r2SCAN+U run on tetragonal Li2CrF6 in P42/mnm (remark: the magnetic order is undecided) finished: maximum local moment m_max = 1.64 μ_B, spontaneous magnetization = 0.25 T, energy by which FM order is favored over the best competing order = 1 meV per magnetic atom
LDA against the same structure run on tetragonal KNi2P2 in I4/mmm, compare: structure finished: relative energy ΔE_LDA with respect to the trial's reported lower-energy structure = 38 meV atom⁻¹
r2SCAN run on NaLiAg2I4 in I-4m2 finished: mean atomic volume = 30 Å³ per atom
r2SCAN run on hexagonal LaMn2Ni4 in P63/mmc finished: magnetization M = 1.3 Bohr magnetons per atom
r2SCAN+rVV10 run on NaZnSiO3(OH) in P212121 finished: magnetization M = 0.0 Bohr magnetons per atom
PBE run on triclinic CuV2O6 (copper metavanadate) in P-1 finished: maximum local moment m_max = 0.57 μ_B, spontaneous magnetization = 0.00 T, energy by which FM order is favored over the best competing order = -1 meV per magnetic atom; vs experiment: ordered moment = 0.72 μB (for Cu, assuming one of two possible magnetic structures, extrapolated to 0 K, by neutron diffraction, on a powder)
r2SCAN run on orthorhombic ScTiSiP in Cmcm (remark: the magnetic order is undecided) finished: magnetization M = 0.0 Bohr magnetons per atom
PBEsol+DMFT at 600 K with a fixed double counting, paramagnetic run on orthorhombic VCo5Pt2 in Amm2, double counting: fixed, kelvin: 600 finished: paramagnetic DMFT band gap = 0.0 eV, DMFT mass enhancement = 2.0, electronic specific heat coefficient γ per formula unit from dynamical mean-field theory = 89.0 mJ/(mol K²), largest persistent on-site moment along one axis in the paramagnetic DMFT solution = 0.9 μ_B, maximum DMFT instantaneous local moment √⟨m_z²⟩ = 1.89 μ_B